## cubic Nb in Im-3m
DFT-r2SCAN results
volume: 18 Å^3/atom
expt.: volume 17.98 Å³/atom (diffraction)

## trigonal NiLiO$_{6}$Cl in P312, -1% biaxial strain in the (11-20) plane
DFT-PBE results
cell length a: 4.652 angstrom
lattice constant c: 4.677 angstrom
mass per unit volume: 3.708 g/cc
⟨d$_{NN}$⟩: 1.760 angstrom
shortest bond length from Li to its first coordination sphere: 2.184 angstrom
longest Li–X distance (X = first-shell neighbor): 2.223 angstrom

## SrCd2F6 in P-3m1
DFT-PBEsol results
C$_{33}$: 132.5 GPa
C$_{44}$: 40.02 GPa
Poisson's ratio (Hill): 0.357
longitudinal sound speed in the polycrystalline material: 4.854 km/s
polycrystalline transverse sound velocity: 2.290 km/s
elastic Debye temperature θ$_{D}$: 318.9 K

## Sr2ZrSnO6 in P4/mmm
DFT-HSE06 results
calculated electronic band gap: 5.7 eV